Formula & Symmetry & Case & Method & Remark & Result & lab value \\
\hline
CrNi$_2$ & C2/m, #12 & - & r2SCAN meta-GGA & - & magnetization M 0.24 μB per atom & - \\
Ga$_2$AlN$_3$ & Cmc2$_1$, #36 & - & HSE06 hybrid DFT & - & calculated bandgap 3.94 eV & Ga2AlN3 (alloy, P63mc): band gap 4.09 eV (film, photoluminescence peak) \\
Cu$_2$In$_2$Se$_3$S & C2, #5 & H$_{\mathrm{i}}$ & a hydrogen-like model (on r2SCAN's band mass) & a hydrogen-like estimate & defect donor level below the conduction band edge 0.01 eV; depth of the deepest CTL from the closest band edge 0.01 eV & - \\
KCa$_6$O$_6$(O$_2$) & P$\bar{1}$, #2 & - & r2SCAN meta-GGA & the magnetic order is undecided & largest atomic magnetic moment 0.32 Bohr magnetons; μ$_{0M}$ 0.05 T; ferromagnetic stabilization energy relative to the lowest competing magnetic order 0.0 meV per magnetic atom & - \\
In$_3$Te$_2$ & P$\bar{3}$m1, #164 & - & r2SCAN+rVV10 & - & formation energy from the elements -0.30 eV per atom & - \\
Li$_3$Ag$_2$AuGa$_4$Al$_2$O$_{12}$(110) surface & Cmcm, #63 & - & r2SCAN meta-GGA & - & E$_{surf}$ 1.43 J/m2 & - \\
KNaCaY2ZrSb2SeCl2 & P4/nmm & - & DFT-LDA & - & formation energy from the elements -1.55 eV per atom & - \\
Y$_2$Ge$_3$ & Fmmm, #69 & - & r2SCAN meta-GGA & - & ρ 5.87 g/cm3; energy relative to competing phases -8 meV atom⁻¹; E$_{coh}$ 4.80 eV per atom; N(E$_F$) 0.30 per eV per atom & - \\
GaTeI & P3m1, #156 & - & the RPA on parting layers (on PBEsol's orbitals, with r2SCAN+D4's spacing and relaxation) & - & RPA exfoliation energy 13.4 meV Å⁻² & - \\
BiScO3 & Pnma & - & r2SCAN meta-GGA & - & V/N 13.1 A^3/atom & BiScO3 (C2): volume 13.73 Å³/atom (diffraction) \\
CoPd$_2$ & P4/nmm, #129 & H$_{\mathrm{i}}$ & r2SCAN meta-GGA & - & single-atom hydrogen binding energy in the host 0.18 eV; volume occupied by a single inserted H atom 4.0 Å3; M$_{tot}$(host cell + one H atom) − M$_{tot}$(host cell) -1 Bohr magnetons; net moment loss −ΔM on addition of one H atom 1.00 Bohr magnetons & - \\
Cu$_2$HfI$_6$(10$\bar{1}$0) surface & P$\bar{3}$, #147 & - & r2SCAN+rVV10 & may be polar & E$_{surf}$ 0.17 J/m2 & - \\
K$_2$CdSnO$_4$ & I$\bar{4}$, #82 & - & r2SCAN meta-GGA & - & formation energy from the elements -1.60 eV per atom & - \\
Y$_2$MgZrO$_6$(11$\bar{2}$) surface & P2$_1$/c, #14 & against: GaAs & r2SCAN meta-GGA & about 0.5 eV less on a face of like energy & IE (semilocal DFT) 7.08 eV; electron affinity χ from a semilocal functional 1.92 eV & - \\
Tl$_6$Ti$_5$Nb$_7$O$_{30}$ & Cm, #8 & - & r2SCAN meta-GGA & the magnetic order is undecided & magnetization M 0.02 μB per atom & - \\
Mn$_3$N$_4$ & Pnma, #62 & - & r2SCAN meta-GGA & - & magnetization M 0.00 μB per atom & - \\